Q: What does PBE give for Pb2Sb4Te2Se3 in R-3m, no. 166?
A: The formation energy is -0.3 eV/atom.

Task: estimate the r2SCAN+rVV10 result for CsTlSn2Te6 in P1, no. 1.
Answer: formation energy -0.4 eV/atom

Q: What does r2SCAN+U give for CrV2O6 in Pc?
A: The formation energy is -2.4 eV/atom.

Task: estimate the r2SCAN+D4 result for (C2HN3Cl2)(Cl2) in P-1, no. 2.
Answer: formation energy 0.0 eV/atom

Task: estimate the r2SCAN+rVV10 result for Rb2AsTe2 in P-1.
Answer: formation energy -0.8 eV/atom

Task: estimate the r2SCAN result for CaTiN2 in P4/nmm, no. 129.
Answer: formation energy -1.6 eV/atom

Q: What does PBE give for Ta2BAs in P6_3/mmc, no. 194?
A: The formation energy is -0.7 eV/atom.

Task: estimate the r2SCAN+rVV10 result for tetragonal YOCl.
Answer: formation energy -3.5 eV/atom
As measured, it has a formation enthalpy of -1005 kJ/mol (powder, 298 K, solution calorimetry in 4 N HCl).

Q: What does r2SCAN give for Cr2NiBe2 in I4/mmm, no. 139?
A: The formation energy is -0.1 eV/atom.

Q: What does r2SCAN give for Ca2MnCo2Ge5 in Ibam, no. 72?
A: The formation energy is -0.4 eV/atom.

Q: What does r2SCAN give for K2ReF6 in P-3m1, no. 164?
A: The formation energy is -2.8 eV/atom.

Task: estimate the r2SCAN+rVV10 result for zinc blende MgSe in F-43m, no. 216.
Answer: formation energy -1.5 eV/atom
Experimentally, MgSe (Fm-3m) has a formation enthalpy of -293 kJ/mol (powder, tabulated experimental enthalpy).

Q: What does PBEsol give for NaRh2GeAs in Pnma, no. 62?
A: The formation energy is -0.5 eV/atom.

Task: estimate the r2SCAN result for BaMgSi in P4/nmm.
Answer: formation energy -0.5 eV/atom

Q: What does r2SCAN+rVV10 give for AgCrSe2 in R3m?
A: The formation energy is -0.6 eV/atom.

Q: What does r2SCAN give for ScPtSn in P-62c, no. 190?
A: The formation energy is -1.1 eV/atom.